Calculated properties

We ran PET-OMat-S (machine-learned potential) on CaZrIr2Al (I-4m2) and found that its compression modulus is 118 GPa. We ran PBEsol on CdB2O4 (Cccm) and found that its compression modulus is 130 GPa. When Li2MgZn (Fm-3m) is calculated with HSE12s, the compression modulus is 29 GPa. When HfTa2NbC4 (P4/mmm) is calculated with SevenNet-l3i5 (machine-learned potential), the compression modulus is 296 GPa. We ran PBEsol on InSi5 (P4/mmm) and found that its compression modulus is 66 GPa. When Rb2SeF4Br2 (I4/mmm) is calculated with PBEsol, the compression modulus is 15 GPa. We ran PET-OMAD-S (machine-learned potential) on Ti3C2Ga (P6_3/mmc) and found that its compression modulus is 157 GPa. When GeVAsO6 (P312) is calculated with PET-OMat-S (machine-learned potential) (remark: doubtful: the cell is unstable against strain in DFT), the compression modulus is 104 GPa. When Ti3TaSi2 (Cmmm) is calculated with SevenNet-l3i5 (machine-learned potential), the compression modulus is 140 GPa. When LaCo2PbSi (I4mm) is calculated with PET-OMat-S (machine-learned potential), the compression modulus is 79 GPa. When TaNbAs2 (Pc) is calculated with PET-OMAD-S (machine-learned potential), the compression modulus is 166 GPa. We ran SevenNet-l3i5 (machine-learned potential) on Ag2CaSnSe4 (I-42m) and found that its compression modulus is 35 GPa. We ran PET-MAD-S 1.6 (machine-learned potential) on LaAgZnAl2 (Imm2) and found that its compression modulus is 78 GPa. When GaSc3InN5 (Imm2) is calculated with PET-OMAD-S (machine-learned potential), the compression modulus is 198 GPa. When zircon-type CaCrO4 (P = 2.5 GPa) is calculated with PET-OMAD-S (machine-learned potential), the compression modulus is 89 GPa. Experiment gives CaCrO4 (I41/amd) at ambient pressure a bulk modulus of 103.7 GPa (powder, energy-dispersive X-ray diffraction in a diamond anvil cell). When RbTaSI2Cl2 (C2) is calculated with PBEsol, the compression modulus is 8 GPa. We ran PBEsol on Ba4Mg4CuAg3 (I4mm) and found that its compression modulus is 23 GPa. We ran HSE06 on ScZrGe2As2 (P4mm) and found that its compression modulus is 92 GPa. When VNi2Zn (P4/mmm) is calculated with MACE-MPA-0 (machine-learned potential), the compression modulus is 165 GPa. When LuIn2GaN4 (P3m1) is calculated with PBEsol, the compression modulus is 141 GPa. We ran PBEsol on Ni4ZnAl3 (P4/mmm) and found that its compression modulus is 172 GPa. We ran PBEsol on HfPtSi (Imm2) and found that its compression modulus is 198 GPa. We ran PET-OMat-S (machine-learned potential) on ZrTi3Zn2N2 (Pm) and found that its compression modulus is 123 GPa. We ran PET-OMAD-S (machine-learned potential) on YHf2B6 (P6/mmm) and found that its compression modulus is 207 GPa. When YInSb2S8 (C2/m) is calculated with SevenNet-l3i5+D3(BJ) (machine-learned potential) (remark: doubtful: it relaxed to a cell whose proportions differ from the given one's by over 8%), the compression modulus is 44 GPa. We ran PET-OMat-S+D3(BJ) (machine-learned potential) on ZnIn2GeO6 (R-3) and found that its compression modulus is 138 GPa. We ran PBEsol on In2SnGeS4 (P2/m) and found that its compression modulus is 66 GPa. We ran PBEsol on SrZrCu2 (P4/mmm) and found that its compression modulus is 66 GPa. When Y2Zn6Sn (P-3m1) is calculated with PET-MAD-S 1.6 (machine-learned potential), the compression modulus is 74 GPa. When NaLa2RuO6 (C2/m) is calculated with SevenNet-l3i5 (machine-learned potential) (remark: not the ground state), the compression modulus is 92 GPa. We ran PET-MAD-S 1.6 (machine-learned potential) on Rb2LiAlF6 (P-3m1) and found that its compression modulus is 31 GPa. When TaNbSiC3 (P3m1) is calculated with HISS, the compression modulus is 227 GPa.